YCuZn (P-62m), (10-10) surface, 18.3 Å film | PET-MAD-S 1.6 (machine-learned potential) | surface formation energy: 1.54 J/m2
Y2PtZn3 (Pmm2), Al substituting for Zn (next to 2 Pt and 1 Zn), 1 in 24 | hybrid DFT (HSE06) (remark: doubtful: it includes the strain energy of another functional's geometry) | substitutional energy: -0.34 eV
Pb2SnS2Te (P-3m1, No. 164), (11-20) face, 8.5 Å thick film | LAK | conduction band minimum below the vacuum level: 3.25 eV
Ir5AuZn6 (Immm, No. 71), neutral Au on the Ir site (site 3 of 3), cell size N_atoms = 24 | DFT (PBEsol) | N(E) within ~0.4 eV of EF: 0.375 states/eV per atom
Ni4AgIn (F-43m), Au substituting for Ni, 1 in 16 | hybrid DFT (HSE06) (remark: not the ground state; doubtful: it includes the strain energy of another functional's geometry) | substitutional energy: 0.16 eV
RbAgInCl6 (C2, No. 5), neutral interstitial He, supercell size: 27 atoms, reference: pure elements | DFT (PBEsol) | E_form: 0.07 eV
RhCo3Ni2Al6 (C2/m, No. 12), (001) face, 12.2 Å thick film | DFT (r2SCAN) (remark: doubtful) | surface formation energy: 2.08 J/m2
Rb2HgGeSe4 (I-42m, No. 121), (001) face, 13.8 Å thick film | DFT (r2SCAN) | workfunction: 5.40 eV
barium chromate (BaCrO4) (I4_1/amd, No. 141) | PBEsol+U | computed band gap: 2.78 eV [expt.: BaCrO4 (Pnma): optical gap 2.63 eV (at an unstated temperature)]
Sr2CN2F2 (P-3m1), (11-20) surface, 6.0 Å film | GAM | VBM depth below vacuum: 3.67 eV
Cu3SbTe4 (Pmn21), Bi substituting for Sb, 1 in 4 | DFT (r2SCAN) | N(E) within ~0.4 eV of EF: 0.427 states/eV per atom
Nowotny–Juza LiMgAs | DFT (PBEsol) | vL (polycrystal): 5.718 km s⁻¹ | speed of sound (shear waves, polycrystal): 3.515 km s⁻¹ | θD from elastic constants: 429.7 K
Pd2Cu3 (C2/m, No. 12), Au on the Pd site, substitution level 1/12 | MS-B86bl | N(E) within ~0.4 eV of EF: 0.429 states/eV per atom
Y2CS (P6_3/mmc, No. 194), (11-20) face, 3.7 Å thick film | DFT (LDA) | computed band gap: 1.06 eV
TiNb2Sb (P4_2/mmc, No. 131), neutral Sb on the Ti site, supercell size: 32 atoms, reference: pure elements | DFT (r2SCAN) | E_form: 1.04 eV
Zr2AgZn6 (P6/mmm, No. 191) | DFT (r2SCAN) | lattice parameter a: 7.569 Å | unit cell dimension c: 2.997 Å